At the DFT-PBEsol level, the (10-10) surface plane of AgScGe (P-62m) (9.8 Å thick) shows a workfunction of 4.39 eV.

According to MS2, a neutral V_Pt center in PdPtIr2Si4 (Pm) (32-atom host supercell) has a D(E) averaged from about 0.4 eV below to about 0.4 eV above EF of 0.162 states/eV per atom.

At the DFT-PBEsol level, the (11-20) surface plane of GeSi2C2Sn (P3m1) (5.2 Å thick) shows a mean nearest-neighbour distance of 1.957 Å, a height difference between the highest and lowest nuclei in the film of 4.706 Å and a smallest interatomic separation of 1.556 Å.

According to DFT-r2SCAN, Pt3Cs2Se4 (Fmmm) has an atomic volume of 30.0 Å^3/atom.

According to DFT (LDA), Pt has a D(E) averaged from about 0.4 eV below to about 0.4 eV above EF of 1.510 states/eV per atom.

At the DFT-PBEsol level, a N_O center (next to 1 Ge and 2 Si) in GeSiO4 (Pmn2_1) (6.25% N doping) shows an a-axis length of 2.796 Å, a length of lattice vector b of 8.667 Å, a c-axis length of 4.309 Å, a mean dopant–neighbour distance over the 3 closest atoms of 1.854 Å and a relative change in volume per atom of 0.800 %.

At the r2SCAN+D3(BJ)-ATM level, ZrSnC2 (P3m1) shows a calculated widest DOS gap near the Fermi level EF of 0.810 eV and a calculated E_LUMO − E_HOMO of 0.810 eV.

At the DFT-PBEsol level, Ca2SeO (P4/mmm) shows a calculated E_gap of 1.95 eV.

At the revPBE level, the (11-20) surface plane of BaCd2SbBi (P3m1) (4.9 Å thick) shows a VBM depth below vacuum of 3.78 eV.

According to DFT-PBE, a free-standing 2D crystal of ZrHf2S6 (C2/m) (1 ML) has a VBM depth below vacuum of 6.55 eV.

At the LAK level, Al3Ga3N2P4 (Cm) (remark: doubtful: it includes the strain energy of another functional's geometry) shows a formation energy per atom of -0.53 eV atom⁻¹.

At the PBE+D3 level, a sheet of Bi2Sb2STe5 (Pm) (2 layers) (remark: doubtful) shows a VBM depth below vacuum of 5.23 eV.

According to PBE+D3(BJ), a Cl_S center (next to 1 Hf and 2 Zr) in ZrHfS4 (P2/m) ((100) biaxial strain ε = +2% ({0001} in hexagonal indices), substitution fraction 1/16) has an a-axis length of 5.726 Å, a length of lattice vector b of 3.694 Å, a c-axis length of 6.394 Å, a mean dopant–neighbour distance over the 3 closest atoms of 2.727 Å and a relative change in volume per atom of 0.518 %.

At the DFT-r2SCAN level, H5AsP2O10 (P-1) (remark: doubtful) shows a mh* (harmonic average over directions) of 7.076 m0.

At the EAM (force field) level, the (110) surface plane of NiPt2Fe (P4/mmm) (3.8 Å thick) shows a surface energy of 2.67 J/m2.

At the DFT-PBE level, the (100) surface plane of Pd2GeSi (Pmn2_1) (5.2 Å thick) shows a D(E) averaged from about 0.2 eV below to about 0.2 eV above EF of 0.371 states/eV per atom.

At the HSE06@PBE level, a free-standing 2D crystal of ZrHf3S5Se3 (Pm) (2 layers thick) shows a calculated direct gap Eg,dir of 1.675 eV.

According to DFT-r2SCAN, the (010) surface plane of Ta2O5 (Pmmn) (19.5 Å thick) has a calculated E_gap of 1.46 eV. When bulk Ta2O5 (Amm2) is measured, the band gap is 4.0 eV (powder, diffuse reflectance).

According to rev-vdW-DF2, an In_Ge center in GeSb2Te4 (R3m) (on 1 of 4 sublattice sites) has a ΔE_sub of -0.28 eV.

At the r2SCAN+D3(BJ) level, a free-standing 2D crystal of Ga2TeSe (P3m1) (3 layers thick) (remark: doubtful) shows a VBM depth below vacuum of 4.63 eV.

According to DFT-r2SCAN, SnAl3Y2Si (Cm) has a D(E) averaged from about 0.2 eV below to about 0.2 eV above EF of 0.279 states/eV per atom.

According to rev-vdW-DF2, MnP-type PdSi (Pnma) has a D(E) averaged from about 0.4 eV below to about 0.4 eV above EF of 0.273 states/eV per atom.

At the DFT-PBE level, a neutral V_P center in Al3N2P (Imm2) (30-atom host supercell) shows a mean outward NN displacement Δr around the defect of -0.130 Å and a maximum atomic displacement in the host lattice of 0.350 Å.

According to rigid-ion Morse (force field), SnSiO4 (P-421m) has an atomic volume of 10.1 Å^3/atom.

According to rev-vdW-DF2, a neutral V_S center (site 4 of 4) in ReW2NbS8 (Pmm2) (24-atom simulation cell, with respect to the elemental phases) has an E_form of 3.45 eV.

According to HSE06@PBE, the (001) surface plane of Hf2MgO5 (Cmcm) (15.5 Å thick) has a calculated direct gap Eg,dir of 5.426 eV.

According to DFT-PBE, the (010) surface plane of Ta3Hf2C5 (Immm) (4.5 Å thick) has a workfunction of 3.33 eV.

According to DFT-r2SCAN, the (001) surface plane of FeSi-type CoGe (4.6 Å thick) has a calculated E_gap of 0.00 eV. In the lab, bulk CoGe (P213) shows a band gap of 0 eV (metallic, no gap).

According to LDA (VWN), a (100) film of TiSi (about 11 Å thick, with Hf for the outermost Ti) has a calculated E_gap of 0.00 eV.

At the PET-OMat-S (machine-learned potential) level, NbTaTi2Si8 (C222) shows a bulk elastic modulus of 159 GPa.

At the DFT-PBEsol level, the (11-20) surface plane of AgLaO2 (R-3m) (5.7 Å thick) shows a surface energy of 0.78 J/m2.

According to MACE-MPA-0 (machine-learned potential), the (110) surface of vacancy-ordered double perovskite Cs2PbCl6 (Fm-3m) (7.7 Å film) has a surface energy of 0.06 J/m2.